DFT results

Crystal & Symmetry & System & Functional & Remark & Result & observed \\
\hline
C6Br4O6Ru2 & C2/m & - & r2SCAN+D3(BJ) & - & average volume per atom 19.3 A^3/atom & - \\
tetragonal PdPtNi₂GeSi & P4mm & -1.6% [110] uniaxial strain & SG4 & - & calculated energy gap 0.00 eV & - \\
monoclinic Zr₂Co₂FeNi & C2/m & - & r2SCAN & - & average volume per atom 14.2 A^3/atom & - \\
tetragonal HfMo₅ & P4/mmm & - & optB88-vdW & - & density of states within about 0.2 eV of the Fermi energy 0.572 states/eV per atom & - \\
L12 HfPt₃ & Pm3̄m & -1.5% equibiaxial strain in (001) & r2SCAN & without LO-TO splitting & highest Γ-point phonon frequency 175 cm-1 & - \\
HfV2AlIn3 & Fmm2 & - & LDA & doubtful: it includes the strain energy of another functional's geometry & mixing enthalpy with respect to I4/mmm HfV₂In₄ and I4/mmm HfV₂Al₄ 13.99 meV per atom & - \\
cubic HfZrMoAu & F4̄3m & - & AM05 & - & density of states within about 0.2 eV of the Fermi energy 0.787 states/eV per atom; average Fermi velocity 4.189 10⁵ m/s & - \\
hexagonal SrLiSb & P6̄m2 & - & optB88-vdW & - & reciprocal of the direction-averaged inverse hole effective mass 0.400 m_e; arithmetic mean of the Voigt and Reuss shear moduli 23.24 GPa; Young's modulus (Voigt–Reuss–Hill average) 56.46 GPa; elastic stiffness constant C11 77.99 GPa; elastic stiffness constant C12 18.98 GPa & - \\
rhombohedral hafnium(IV) sulfide & R3̄m & -0.5% [0001] uniaxial strain & GW (G₀W₀@r2SCAN) & doubtful: the step to a band edge, which was taken from another method's bands, may not hold here & calculated energy gap 2.17 eV & unstrained HfS2 (P-3m1): band gap 1.96 eV (indirect) \\
tetragonal YAgS₂ & P4̄2₁m & with the lattice vectors of YAgSe₂ & HSE06 & - & calculated energy gap 2.23 eV & - \\
WMo2Pt & P42/mmc & - & r2SCAN & - & ρ 15.24 g/cc; average nearest-neighbor distance 2.562 Å; unit-cell parameter a 4.972 Å; lattice constant c 5.031 Å; average of the 14 shortest interatomic distances from the W site 2.898 Å & - \\
Sc3In2Al2N7 & R-3m & - & r2SCAN & - & electron effective mass m* 0.46 m_e & - \\
orthorhombic ordered MgS₀.₂Se₀.₈ & Immm & - & PET-OMat-S (machine-learned potential) & - & E_form -1.27 eV/atom & - \\
triclinic MgZn₃Ge₄As₈ & P1 & - & PBEsol & - & Debye temperature from elastic constants 305.6 K & - \\
trigonal ZrNbCSn & P3̄m1 & - & PET-MAD-S 1.6 (machine-learned potential) & - & arithmetic mean of the Voigt and Reuss shear moduli 73.79 GPa; Young's modulus (Voigt–Reuss–Hill average) 182.8 GPa; elastic stiffness constant C11 206.8 GPa; elastic stiffness constant C12 62.05 GPa; elastic stiffness constant C13 79.11 GPa; elastic stiffness constant C33 194.2 GPa & - \\
Zr2Te3SeCl4 & Cm & +1.5% shear strain between [100] and [010] & r2SCAN & without LO-TO splitting & highest Γ-point phonon frequency 280 cm-1 & - \\
Y2Cu2GeSn & P3m1 & - & PBEsol & - & elastic stiffness constant C33 127.4 GPa; elastic stiffness constant C44 74.07 GPa; in-plane Drude plasma frequency 2.385 eV; ρ × λ (directional average) 60.82 10⁻¹⁶ Ω m²; resistivity–mean free path product in the basal plane 48.58 10⁻¹⁶ Ω m²; Poisson's ratio (Hill) 0.236 & - \\
ZrSn2S4Se2 & Cm & -0.75% biaxial strain in the (010) plane & HSE06+D3(BJ) & - & calculated energy gap 1.07 eV & - \\
Pb4SSe2Te & R3m & - & HSE06 & - & calculated energy gap 1.20 eV & - \\
tetragonal Mn₂Co₄In₅Ga & I4/mmm & - & r2SCAN & - & net magnetic moment μ 0.90 Bohr magnetons per atom & - \\
orthorhombic nickel monogermanide & Pmmn & - & BEEF-vdW & - & average volume per atom 13.5 A^3/atom & NiGe (Pnma): volume 13.40 Å³/atom (diffraction) \\
trigonal NaInTiF₆ & P312 & - & r2SCAN & doubtful & electron effective mass m* 5.85 m_e & - \\
orthorhombic dicalcium germanate & Pbam & - & HSE06+BSE & - & BSE refractive index at 589 nm 1.977 & - \\
rhombohedral Cs₂RbSbF₆ & R3 & - & r2SCAN & - & average volume per atom 22.2 A^3/atom & - \\
cubic Ni₃PdC & Pm3̄m & - & LDA & - & calculated energy gap 0.00 eV & - \\
BeOsGe & I4mm & - & RPA@r2SCAN & - & E_form -0.21 eV/atom & - \\
monoclinic ordered HfSe₁.₅Te₀.₅ & Cm & - & rev-vdW-DF2 & - & average volume per atom 26.6 A^3/atom & - \\
cubic BaSr₃Pd & Pm3̄m & - & mBEEF & - & average volume per atom 47.9 A^3/atom & - \\
cubic Mg₂ScPd & F4̄3m & - & PBEsol & - & minimum optical phonon frequency ω_min at the Γ point (imaginary modes negative) 104.2 cm-1; electron-phonon coupling strength λ 0.384; conduction-electron mean free path at 300 K 4.451 nm & - \\
Ti4InAl & P-6m2 & - & WC & - & density of states within about 0.2 eV of the Fermi energy 1.197 states/eV per atom & - \\
Al2B3As3Sb2 & Imm2 & - & r2SCAN & without LO-TO splitting & highest Γ-point phonon frequency 601 cm-1 & - \\
rhombohedral BaIn₂SnO₆ & R3 & - & v2-sregTM & - & electron effective mass m* 0.22 m_e & - \\